{"formula": "La₂FeSn", "sg": "R3m, #160", "xc": "r2SCAN", "remark": "not the ground state", "lowest q = 0 optical phonon frequency ν_opt (minus sign if imaginary) [cm^-1]": 80.75}
{"formula": "KS8", "sg": "I-4m2", "xc": "r2SCAN", "electronic density of states near the Fermi level (within about 0.2 eV) [states/eV per atom]": 0.439}
{"formula": "Zr₂CdC", "sg": "P6₃/mmc, #194", "xc": "PBEsol", "electron-phonon resistivity at 300 K [μΩ cm]": 39}
{"formula": "2H-MoTe2", "sg": "P63/mmc", "case": "+2.25% uniaxial strain along [1-100]", "lab value": "unstrained MoTe2 (P63/mmc): volume = 24.96 Å³/atom (diffraction)", "xc": "rev-vdW-DF2", "V/N [Å³/atom]": 26}